Ca2CuO3 (Immm, #71)
functional: DFT (PBEsol)
unit-cell parameter a: 3.236 Å
unit cell dimension b: 3.781 Å
lattice parameter c: 12.04 Å
ρ: 4.323 g/cm3
⟨dNN⟩: 2.038 Å
minimum distance between any two atoms: 1.890 Å
experiment: a = 3.259, b = 3.779, c = 12.239 Å (diffraction, on the paper's own axes), density = 4.28 g/cm³ (single crystal, directly measured density)